Calculated properties

r2SCAN+rVV10 run on Sc₂Si₂N₄Se in P2₁/c finished: average volume per atom = 14.1 Å^3/atom
PBEsol run on Ni₇Zn in Fm-3m finished: maximum local moment m_max = 0.53 Bohr magnetons, μ_0M_s = 0.45 T, absolute spin polarisation at the Fermi level = 64 %, energetic preference for ferromagnetism over the lowest-lying alternative ordering = 24 meV per magnetic atom
r2SCAN+rVV10 run on Bi₂CuInO₆ in P2/c finished: average volume per atom = 13.7 Å^3/atom
r2SCAN+U run on manganese(III) oxyhydroxide (MnO(OH)) in Cc finished: magnetic moment per atom = 0.00 μ_B/atom
r2SCAN run on NbGe₆ in P-1 finished: E_f = -0.04 eV/atom
r2SCAN run on Ba2HfIrO6 in Fm-3m finished: crystallographic density D_x = 9.00 g/cm³, energy above the convex hull of competing phases = 11 meV atom⁻¹, cohesive energy per atom = 6.21 eV/atom, N(E_F) = 0.36 per eV per atom
r2SCAN+U run on Cu2NiO3 in P2/c finished: calculated E_g (direct) = 0.70 eV
r2SCAN run on Zn2Co3IrS8 in R-3m, (02-21) surface, no spin (remark: may be polar) finished: specific surface energy = 1.05 J/m^2
r2SCAN run on Ta12O11 in P4/mmm finished: magnetic moment per atom = 0.00 μ_B/atom
r2SCAN run on Mn2Fe2Ir2AlB2 in Cmmm finished: energy gain of noncollinear order over the lowest collinear state = 0.0 meV per magnetic atom, noncollinear stabilization energy with the crystal structure held fixed = 0.0 meV per magnetic atom, energy gain of noncoplanar order over the lowest coplanar or collinear state = 0.0 meV per magnetic atom, stabilisation energy of the lowest-energy order found (collinear or non-collinear) with respect to the candidate's own magnetic order = 0.0 meV per magnetic atom, m_net per magnetic atom (spins free to rotate) = 2.82 Bohr magnetons, magnetisation μ₀M with spins free to rotate = 1.30 T
r2SCAN run on half-Heusler CoMnTe(110) surface finished: specific surface energy = 1.09 J/m^2
r2SCAN+U run on copper(II) oxide (CuO) in Cccm finished: average volume per atom = 9.8 Å^3/atom [experimental value: CuO (C2/c): volume 10.13 Å³/atom (diffraction)]
r2SCAN+U run on NiIn2GeO6 in R3 finished: magnetic moment per atom = 0.00 μ_B/atom
r2SCAN run on Zr₃Rh₂In₃ in P-62m finished: bulk modulus B_0 = 127 GPa
r2SCAN+rVV10 run on BiMoO₃ in Fd-3m finished: magnetic moment per atom = 0.40 μ_B/atom
r2SCAN run on In₃O₄ in Fd-3m finished: calculated band gap E_g = 0.00 eV
r2SCAN run on Li4W2Mn3H18 in Imm2 finished: E_f = -0.07 eV/atom
r2SCAN run on antimony arsenide (SbAs) in R-3m finished: average volume per atom = 29.4 Å^3/atom
r2SCAN+rVV10 run on yttrium monophosphide (YP) in F-43m finished: E_f = -1.27 eV/atom [experimental value: YP (NaCl type, Fm-3m): formation enthalpy -73.7 kcal/mol, or -1.6 eV/atom]
r2SCAN run on V9Os3Ir2B22 in P-6m2, (10-17) surface finished: specific surface energy = 3.19 J/m^2
r2SCAN run on CaGeO4 in P-1 finished: E_f = -2.04 eV/atom
r2SCAN run on Li₄O₃ in R3m (remark: the magnetic order is undecided) finished: magnetic moment per atom = 0.03 μ_B/atom
PBEsol run on ScPt2Ga4 in R-3m finished: bulk modulus B_0 = 136 GPa
r2SCAN run on PaCo₂ in I4₁/amd finished: average volume per atom = 16.2 Å^3/atom